Simulation summary

At the MACE-MPA-0 (machine-learned potential) level, rutile NiF2 (space group P42/mnm) shows a lowest optical phonon at the zone centre (negative if imaginary) of 26.25 cm⁻¹.
According to DFT (PBEsol), Ni3Fe (space group R-3m, No. 166) has a volume of 10.5 Å³ per atom. Experimentally, Ni3Fe (Pm-3m) has a volume of 11.14 Å³/atom (diffraction).
According to SevenNet-0 (machine-learned potential), RuFe2Co (space group P4/mmm, No. 123) (remark: doubtful: it relaxed to a cell whose proportions differ from the given one's by over 8%) has a volume of 12.5 Å³ per atom.
At the rSCAN level, PbSiC2 (space group R3m, No. 160) shows a computed band gap of 0.78 eV.
According to DFT (PBEsol), TiNbCN (space group R3m, No. 160) has a resistivity times mean free path, ρλ (in the basal plane) of 7.181 10⁻¹⁶ Ω m² and a resistivity times mean free path, ρλ (along c) of 12.61 10⁻¹⁶ Ω m².
At the SevenNet-0 (machine-learned potential) level, Ga3PAsSb (space group Cm) shows a formation energy of -0.28 eV per atom.
At the HSE06@PBE level, SnCdO2 (space group P4mm, No. 99) (on the lattice of SnZnO2) shows a computed band gap of 0.99 eV.
According to DFT (PBE), Au2ClBr (space group Amm2) has a density of states within about 0.2 eV of the Fermi level of 0.193 states/eV per atom and a mean Fermi velocity of 3.599 10⁵ m/s.
At the DFT (PBE) level, CSi3 (space group Fmm2, No. 42) shows a density of states within about 0.2 eV of the Fermi level of 0.114 states/eV per atom, a shear modulus (Hill average) of 65.29 GPa and a Young's modulus (Hill average) of 165.2 GPa.
At the DFT-LDA level, AgMgHBr2 (space group Pmmm) shows a hole mass (harmonic mean over directions) of 0.850 m_e.
According to DFT (r2SCAN), B1 PbSe (at 1 GPa) has a mean electron effective mass of 0.15 electron masses. In experiments on PbSe (Fm-3m) at ambient pressure, the electron mass is 0.3 m_e (density-of-states).
At the LAK level, W2Mo2GeSi7 (space group P4mm, No. 99) shows a density of states within about 0.4 eV of the Fermi level of 0.087 states/eV per atom.
At the DFT (PBEsol) level, SrHf5 (space group P2/m, No. 10) shows a volume of 24.0 Å³ per atom.
At the DFT (PBEsol) level, a sheet of TiSeTe shows a mean distance to the nearest neighbour of 2.614 Å, a height between the outermost atoms of 3.388 Å, a lattice constant a of 3.542 Å and a mean distance from the Ti site to its 6 nearest neighbours of 2.661 Å.
At the DFT (PBEsol) level, Sr2HfTiO6 (space group I4/m, No. 87) (+2.4% biaxial strain in the (110) plane) shows a mean in-plane stress, positive in tension of 8.437 GPa.
According to SevenNet-l3i5 (machine-learned potential), YGa2AlN4 (space group P-42m, No. 111) (remark: without LO-TO splitting) has a highest zone-center phonon frequency of 690 cm⁻¹.
According to DFT (PBE), ordered Sn0.125Ge0.125Si0.75 (space group R3m, No. 160) (at 1 GPa) has a change in volume of -1.282 %.
According to DFT (PBE), AuCu9Ga2 (space group P3m1, No. 156) has a mean distance to the nearest neighbour of 2.586 Å, a lattice constant a of 2.730 Å, a lattice constant c of 25.09 Å and a mean distance from the Ga site to its 12 nearest neighbours of 2.673 Å.
According to AM05, SnAs2S2Te2 (space group I-4m2) has a volume of 24.9 Å³ per atom.
At the DFT (PBEsol) level, CsCl-type RuTi shows a density of states within about 0.2 eV of the Fermi level of 0.267 states/eV per atom, a mean Fermi velocity of 6.651 10⁵ m/s, a shear modulus (Hill average) of 117.1 GPa, a Young's modulus (Hill average) of 301.2 GPa, an elastic constant C11 of 451.2 GPa and an elastic constant C12 of 126.4 GPa.
According to GFN1-xTB (tight binding), Ga3AlAs4 (space group P3m1) (+1.2% uniaxial strain along [0001]) has an energy relative to the unstrained cell of 1.110 meV/atom and a uniaxial stress, positive in tension of 1.242 GPa.
At the DFT (r2SCAN) level, La2RuCoO6 (space group Fm-3m, No. 225) shows a net magnetic moment of 0.50 μB per atom.
At the DFT-LDA level, GaGe2SbTe5 (space group P3m1) shows a formation energy of -0.11 eV per atom.
According to DFT (r2SCAN), Ti3V2N5 (space group Immm, No. 71) has a computed band gap of 0.00 eV.